DFT results

| Formula | Symmetry | Method | Formation energy [eV per atom] | experiment |
|---|---|---|---|---|
| cubic Sr₃P₂ | Ia3̄ | r2SCAN | -1.3 | Sr3P2 (phase not stated): formation enthalpy -1.32 eV/atom (298 K) |
| monoclinic Cu₂ZnSiTe₃S | Cm | r2SCAN | -0.3 | - |
| monoclinic Mn₆Fe₂NbN₉ | C2/m | r2SCAN | -0.5 | - |
| monoclinic RbH₆Si₁₂C₁₂O₃I | P2₁/m | r2SCAN | -0.7 | - |
| tetragonal AgZnTe₂ | I4̄2d | r2SCAN | -0.2 | - |
| monoclinic AgCuMgSiTe₄ | Pc | r2SCAN+rVV10 | -0.3 | - |
| orthorhombic Ni₆SnSb | Pmmn | r2SCAN | -0.1 | - |
| monoclinic FeAsO₄ | P2₁/c | r2SCAN | -1.5 | formation enthalpy -899 kJ/mol (298.15 K, calorimetry) |
| rhombohedral ReCl₃ | R3̄m | r2SCAN+rVV10 | -0.9 | formation enthalpy -264 kJ/mol, or -0.684 eV/atom (298 K) |
| Ba3Cr4P4 | I4/mmm | r2SCAN+rVV10 | -0.8 | - |
| cubic MgHfF₆ | Fm3̄m | HSEsol | -3.9 | - |
| orthorhombic ZrSiSe | Pnma | r2SCAN+rVV10 | -1.1 | - |
| triclinic InSnI₄ | P1 | r2SCAN | -0.5 | - |
| Sr5Sn3 | I4/mcm | r2SCAN | -0.8 | - |
| barringerite (Fe₂P) | - | r2SCAN | -0.3 | formation enthalpy -160.2 kJ/mol (298 K) |
| orthorhombic Ba₄Sr₂Mg₂MnZrMo₂O₁₈ | Immm | r2SCAN+U | -2.9 | - |